First-principles data

crystal & space group & case & method & heat of formation [eV atom⁻¹] & experiment \\
\hline
Cl2 Cs1 I4 Nb1 & C2 & - & HSEsol & -1.08 & - \\
Sr(OH)F·2H2O & Pmc21 & - & r2SCAN+rVV10 & -1.75 & - \\
hollandite Ti$_{4}$KO$_{8}$ & - & - & r2SCAN & -3.19 & - \\
O1 Tl2 & R$\bar{3}$m & - & r2SCAN+rVV10 & -0.68 & O1 Tl2 (anti-CdCl2 type, R-3m): formation enthalpy = -179 kJ/mol \\
HfZn & Pm-3m & - & r2SCAN & -0.23 & - \\
B2O3 & I-42d & - & r2SCAN & -2.51 & B2O3 (α (hexagonal), P3121): formation enthalpy = -1272.8 kJ/mol (single crystal) \\
CaLa2TiO6 & P21/c & - & r2SCANh & -3.61 & - \\
Cl3 Ga1 S1 Se5 & Cm & - & rev-vdW-DF2 & -0.40 & - \\
I2 Li6 S4 Si1 & P1 & - & r2SCAN & -1.33 & - \\
Cr2MnCoP2 & Pmc21 & - & r2SCAN & -0.54 & - \\
Sb2Te3 & Pmm2 & - & r2SCAN+D4 & 0.03 & Sb2Te3 (rhombohedral, R-3m): formation enthalpy = -56.5 kJ/mol (298 K) \\
ZrMn2 & P63/mmc & - & r2SCAN & -0.17 & formation enthalpy = -66.6 kJ/mol (high-temperature drop calorimetry) \\
AlOF & Pmmn & - & rev-vdW-DF2 & -3.36 & - \\
Au1 Li5 O4 & C2/m & - & r2SCANh & -1.66 & - \\
Al1 H4 Li1 O4 & P2$_{1}$ & - & r2SCAN+rVV10 & -1.83 & - \\
Hf4 Ir1 Pt3 Si4 & Pm & nonmagnetic calculation & r2SCAN & -1.16 & - \\
At1 Ba2 Bi1 & I4$_{1}$/amd & - & r2SCAN+rVV10 & -1.48 & - \\
As2 Cs2 Mn1 Zn1 & Pccm & - & r2SCAN+rVV10 & -0.61 & - \\
Br1 Ir1 Se1 & Pnma & - & r2SCAN+rVV10 & -0.31 & - \\
Ag1 Cr1 F3 & P$\bar{1}$ & - & r2SCAN+U & -2.08 & - \\
Ca2InCr3O8 & R-3m & - & r2SCAN+U & -2.54 & - \\
Bi1 Cs1 K2 & Fm$\bar{3}$m & - & r2SCAN+rVV10 & -0.55 & - \\
Ba6EuTe7 & R-3 & - & PBE & -1.79 & - \\
N1 O2 Y1 Zr1 & Pna2$_{1}$ & - & r2SCAN & -3.07 & - \\